Computed values

At the rev-vdW-DF2 level, SnGe3O4 (space group Pm) shows a calculated density of 4.971 g/cm^3, a mean NN distance of 1.960 Å, an a-axis lattice constant of 4.629 Å, a b lattice parameter of 3.147 Å, a cell length c of 9.186 Å and a lattice parameter β (conventional cell) of 90.67 °.

At the DFT (LDA) level, F₆K₃Mo (space group #225) (at 5 GPa) shows a largest atomic spin magnetic moment of 2.290 Bohr magnetons.

According to HSE06@PBE, BiCK₂O₇P (space group #11) (+4.5% uniaxial strain along [100], other dimensions held) has a calculated minimum vertical band gap of 5.419 eV.

At the PET-OMAD-S (machine-learned potential) level, cubic SrTiO3 (space group Pm-3m) (+1.6% uniaxial strain along [111], other dimensions held) shows a lowest optical phonon frequency at Γ (imaginary shown as negative) of -120.1 cm-1.

According to optB88-vdW, IrCo (space group R-3m) (-2.4% uniaxial strain along [0001]) has a calculated E_g of 0.00 eV.

According to MACE-MPA-0 (machine-learned potential), Mg₃O₄Zn (space group #187) has a mean atomic volume of 11.4 Å³/atom.

According to r2SCAN+rVV10, GeGa2Sb2S7 (space group P3m1) has a harmonic mean of the directional hole effective masses of 0.630 m0.

At the DFT-PBE level, quartz-type GeO₂ (+1.5% uniaxial strain along [11-20], other dimensions held) shows a total energy per atom referenced to zero strain of 0.509 meV atom⁻¹ and a uniaxial normal stress (compression negative) of 0.882 GPa.

At the DFT-PBE level, C₂SiSn (space group #156) (+2.4% biaxial strain in the (0001) plane) shows a strain perpendicular to the (0001) plane of -0.667 %.

According to DFT-PBEsol, B1 MgS (+1.5% biaxial strain in the (111) plane) has a mean atomic volume of 17.7 Å³/atom. Measurements on unstrained MgS (Fm-3m) find a volume of 17.61 Å³/atom (diffraction).

According to DFT-PBE, Pb6SSe2Te3 (space group C2) (+1.6% biaxial strain in the (100) plane) has a harmonic mean of the directional hole effective masses of 0.170 m0, a total energy per atom referenced to zero strain of 2.155 meV atom⁻¹ and an average in-plane normal stress (+ tensile, − compressive) of 0.671 GPa.

According to DFT-PBEsol, fluorite-type PtGa2 (space group Fm-3m) has an a-axis lattice constant of 5.932 Å, a calculated density of 10.64 g/cm^3 and a mean NN distance of 2.569 Å. When it is measured, a = 5.91 Å (C1 (fluorite or antifluorite type)).